DFT results

Crystal	Symmetry	Case	Theory	Average volume per atom [Å³ per atom]	measured
Ta3NbAsBi3	Cm	-	PBEsol	21	-
TeICl	P1	-	rVV10	35	-
ordered W₀.₂₅Mo₀.₇₅	Immm, #71	-	HSE06	16	-
10H-zinc sulfide	-	(112̄0) in-plane biaxial strain of -0.75%	r²SCAN	19	unstrained ZnS (10-layer polytype, P63mc): volume = 19.76 Å³/atom (diffraction)
RbPI₆	C2/m, #12	-	PBEsol	43	-
carbon ditelluride	R3̄c, #167	-	r2SCAN+D3(BJ)	35	-
magnesium hexafluorotitanate	Fm3̄m, #225	-	AM05	14	-
BAl₃P₂Sb₂	Cm, #8	-	BEEF-vdW	23	-